Calculations on Cd2HgMgO4 (Cmmm) with r²SCANh yield a mean atomic volume of 12.5 A^3/atom.
Calculations on Al5PtTi2 (Cmmm) with r²SCAN yield a mean atomic volume of 15.2 A^3/atom.
Calculations on AuAg4 (I4/m) (at 10 GPa) with GGA-PBEsol yield a mean atomic volume of 15.7 A^3/atom.
Calculations on CsH6InLiRb (P3m1) (-0.8% biaxial strain in the (0001) plane) with r²SCAN yield a lowest zone-center optical phonon frequency (negative if imaginary) of 45.85 cm^-1, a direction-averaged optical dielectric constant of 3.320, an orientationally averaged refractive index in the long-wavelength limit of 1.822 and an extraordinary minus ordinary refractive index of 0.060.
With mBEEF, we obtain for GeSb4SiZn2 (I-4) a reciprocal of the direction-averaged inverse hole effective mass of 0.074 m_0.
With HSE, we obtain for Ag2CuIn (I4/mmm) (remark: doubtful) a ⟨vF⟩ of 13.56 10⁵ m/s.
Calculations on AuZn2Zr (Fm-3m) with vdW-DF-cx yield a formation energy of -0.36 eV per atom.
Calculations on BaCrO6SrTa (F-43m) (at 2 GPa) with HSE12 (remark: not the ground state) yield a lowest zone-center optical phonon frequency (negative if imaginary) of 88.59 cm^-1.
Calculations on AgLiS (F-43m) with GGA-PBEsol (remark: doubtful: the gap is so narrow that the bands may be inverted) yield an effective mass of electrons of 0.05 m_0.
With TASK, we obtain for silver aluminium diselenide (AgAlSe2) (P3m1) a calculated smallest valence-to-conduction band gap at the same k-point of 2.417 eV. In experiments on AgAlSe2 (I-42d), the band gap is 2.55 eV.
Calculations on Sc2InAlN4 (Pm) (+1.5% biaxial strain in the (010) plane, other dimensions held) with evGW@r²SCAN yield a calculated smallest valence-to-conduction band gap at the same k-point of 3.152 eV.
Calculations on Mg5STe4 (I-4m2) with GGA-PBEsol yield an effective mass of electrons of 0.20 m_0.
With GGA-PBEsol, we obtain for PdAuNiIn (Pmmm) a mean atomic volume of 15.3 A^3/atom.
Calculations on Al2Sn2Se3S (Fmm2) with PET-OMat-S (machine-learned potential) (remark: without LO-TO splitting) yield a highest optical phonon frequency at Γ of 428 cm^-1.
Calculations on antiperovskite OSnSr3 (Pm-3m) (+1.6% uniaxial strain along [001]) with optPBE-vdW yield a lowest zone-center optical phonon frequency (negative if imaginary) of 72.21 cm^-1.
Calculations on CaGaSrZn (F-43m) with HSE (remark: doubtful) yield a ⟨vF⟩ of 7.459 10⁵ m/s.